Benchmark for Na3SiO3(OH)·H2O (P21/c)

Volume
- calculated, DFT (r2SCAN): 10.37 Å³/atom
- lab: 10.53 Å³/atom (diffraction)